First-principles data

Compound  Space group  Case  Theory  Remark  Result  lab value
Ti3Cu16O  P-3  -  DFT (r2SCAN)  -  V/N 11.9 A^3/atom  -
OsPtAg  No. 166  -  DFT (r2SCAN)  -  ρ 17.77 g/cm^3; E_hull (compound itself excluded from the hull) 77 meV per atom; cohesive energy 5.53 eV atom⁻¹; electronic density of states at the Fermi level N(EF) 0.72 per eV per atom  -
MgB2N2  No. 166  -  DFT (r2SCAN)  -  K0 259 GPa  -
K5La4HO8  P-1  site: La1  an estimate of Ce³⁺'s light (PBEsol ΔSCF and a learned potential's force constants)  -  predicted Stokes shift ΔS of the Ce³⁺ activator 0.39 eV; estimated FWHM of each of the two Ce³⁺ emission bands at 300 K 319 meV  -
VMo  No. 221  (210)-oriented surface  DFT-PBEsol  -  work function 4.20 eV  -
PbO2  No. 141  -  DFT (r2SCAN)  -  K0 112 GPa  PbO2 (P42/mnm): bulk modulus 170 GPa
L21 ScCu2Al  -  -  DFT (r2SCAN)  -  average vacancy-set energy 0.80 eV  -
B2AsP  No. 33  -  DFT (r2SCAN)  -  enthalpy of formation -0.28 eV atom⁻¹  -
(S12)(CO2)  No. 166  -  r2SCAN+rVV10  -  net magnetic moment μ 0.00 Bohr magnetons per atom  -
Si6O11S2  No. 5  -  DFT (r2SCAN)  -  net magnetic moment μ 0.00 Bohr magnetons per atom  -
LiB6N4  No. 147  -  DFT (r2SCAN)  -  V/N 10.2 A^3/atom  -
RbTiO(OH)3  No. 148  (10-11)-oriented surface  DFT (r2SCAN)  -  IP 5.80 eV  -
Re4MnIr5  No. 51  -  DFT (r2SCAN)  -  enthalpy of formation -0.33 eV atom⁻¹  -
Mg2ZnP2  I-42d  -  DFT (r2SCAN)  -  enthalpy of formation -0.62 eV atom⁻¹  -
SrDy3Si4  Pmmn  -  r2SCAN+rVV10  4f moments left out  net magnetic moment μ 0.00 Bohr magnetons per atom  -
NaCl-type YS  -  -  r2SCAN+rVV10  -  ρ 4.81 g/cm^3; E_hull (compound itself excluded from the hull) -35 meV per atom; cohesive energy 6.02 eV atom⁻¹; electronic density of states at the Fermi level N(EF) 0.44 per eV per atom  density 4.83 g/cm³